{"compound": "Ti5AlSb2(101) surface", "space_group": "I4/mcm", "system": "9.2-Å-thick slab", "method": "BEEF-vdW", "calculated band gap [eV]": 0.00}
{"compound": "Ba2AuP", "space_group": "R-3m", "system": "neutral H at an interstitial site (H_i), 28-atom simulation cell, with respect to the elemental phases", "method": "HSE06", "remark": "doubtful: it includes the strain energy of another functional's geometry", "formation energy [eV]": 0.08}
{"compound": "CoPtNi3Al5", "space_group": "P4mm", "system": "Ga substituting for Al (site 5 of 5), 1 in 20", "method": "rev-vdW-DF2", "density of states within about 0.4 eV of the Fermi level [states/eV per atom]": 0.462}
{"compound": "La4YSn3(101) surface", "space_group": "I4/mcm", "system": "8.3-Å-thick slab", "method": "MACE-MPA-0 (machine-learned potential)", "surface energy [J/m²]": 0.76}
{"compound": "Y3AuAl3Ge2(10-10) surface", "space_group": "P-62m", "system": "6.0-Å-thick slab", "method": "r2SCAN", "surface energy [J/m²]": 1.07}
{"compound": "CrAu8Ag2", "space_group": "P-1", "method": "r2SCAN", "remark": "not the ground state", "volume [Å³ per atom]": 17.3}
{"compound": "In4Ga4SeTe7", "space_group": "Pm", "system": "neutral Se-on-Ga antisite (site 3 of 4), 32-atom cell, from the pure elements", "method": "LDA", "remark": "doubtful: it includes the strain energy of another functional's geometry", "formation energy [eV]": 1.48}
{"compound": "Mg2NiAg(110) surface", "space_group": "P4/mmm", "system": "10.8-Å-thick slab", "method": "PBEsol", "density of states within about 0.2 eV of the Fermi level [states/eV per atom]": 0.463}
{"compound": "NiB4O7", "space_group": "Cmcm", "system": "substitutional Ge on the B site (Ge_B) (site 2 of 2), x_Ge = 6.25%", "method": "HSE06", "remark": "doubtful", "calculated widest gap near the Fermi level [eV]": 1.331}
{"compound": "Zr4ZnGa", "space_group": "P4/mcc", "system": "neutral Zn-on-Zr antisite defect (Zn_Zr), 24-atom simulation cell, with respect to the elemental phases", "method": "TM", "remark": "doubtful: it includes the strain energy of another functional's geometry", "formation energy [eV]": 0.99}
{"compound": "ScPd2In7", "space_group": "I4/mmm", "method": "PBEsol", "formation energy [eV per atom]": -0.41}
{"compound": "BaCrO4", "space_group": "I41/amd", "system": "(110) surface, 11.1 Å film", "method": "r2SCAN", "calculated band gap [eV]": 2.55, "expt.": "bulk BaCrO4 (Pnma): band gap 2.63 eV (powder, UV-visible diffuse reflectance)"}
{"compound": "Ca3IrNi6B2", "space_group": "C2/m", "system": "substitutional Ga on the B site (Ga_B), site fraction 1/6", "method": "r2SCAN", "substitution energy [eV]": 1.23}
{"compound": "Ba4Cu3", "space_group": "C2/m", "method": "MS-PBEl", "density of states within about 0.4 eV of the Fermi level [states/eV per atom]": 0.840}
{"compound": "Ti4GaAlN2(11-20) surface", "space_group": "P-6m2", "system": "4.5-Å-thick slab", "method": "PBEsol", "density of states within about 0.2 eV of the Fermi level [states/eV per atom]": 0.594}
{"compound": "Ba3HfTi2O9", "space_group": "P-3m1", "system": "substitutional Ni on the Ti site (Ni_Ti), site fraction 1/4", "method": "HISS", "calculated widest gap near the Fermi level [eV]": 3.227, "calculated gap between filled and empty levels [eV]": 3.227}